Computed values

| Formula | Space group | Case | Method | Remark | Result | measured |
|---|---|---|---|---|---|---|
| FeRuP2 | #5 | - | PBEsol | - | bulk modulus B 220 GPa | - |
| MnFe2Pt (100) | #139 | film thickness 5.4 Å | PBEsol | not the ground state | average nearest-neighbor distance 2.483 angstrom; vertical distance between the film's topmost and bottommost nuclei 3.706 angstrom; shortest interatomic distance d_min 2.420 angstrom | - |
| Sc2Pd2Ag | #127 | V_Sc^{×}, calculated in a cell of 30 atoms | PBEsol | - | average DOS within approximately ±0.4 eV of the Fermi level 0.575 states/eV per atom | - |
| C3Se2Cl4 | #11 | Cl_Se^{×}, 36-atom supercell, elemental reference states | HSE06+D3(BJ) | doubtful: it includes the strain energy of another functional's geometry | defect formation enthalpy ΔHf 0.76 eV | - |
| CdHgO2 | #59 | - | LDA | - | V/N 12.9 Å³/atom | CdHgO2 (C2/m): volume = 15.04 Å³/atom (diffraction) |
| HfCoAs | #62 | - | PBEsol | - | average DOS within approximately ±0.4 eV of the Fermi level 0.437 states/eV per atom | - |
| NaCl-type dysprosium monosulfide (110) | - | film thickness 3.9 Å | BEEF-vdW | not the ground state | average DOS within approximately ±0.2 eV of the Fermi level 3.329 states/eV per atom; spin polarisation in the vicinity of the Fermi level -83.26 %; maximum spin magnetic moment on a single atom 4.263 μ_B | - |
| Au7Al5 | #12 | Hg_Al (12-fold site), substituted fraction x = 1/15 | r²SCAN | - | lattice parameter a 13.26 angstrom; lattice parameter b 3.380 angstrom; c-axis length 10.80 angstrom; average nearest-neighbor distance at the 12-coordinate dopant site 2.999 angstrom; change in average atomic volume 2.022 % | - |